- ordered Zr₀.₅Ti₀.₅O₂ (I4₁/amd): r2SCAN meta-GGA density 4.57 g/cm³, energy above competing phases 95 meV/atom, cohesive energy 7.06 eV/atom; vs measured: Zr0.5Ti0.5O2 (orthorhombic, Pbcn): density 5.15 g/cm³ (theoretical density from unit cell)
- Al3 Cl1 Ge3 Na4 O12 (P4̄3n): r2SCAN meta-GGA volume 16.0 Å³/atom; vs measured: volume 16.08 Å³/atom (diffraction)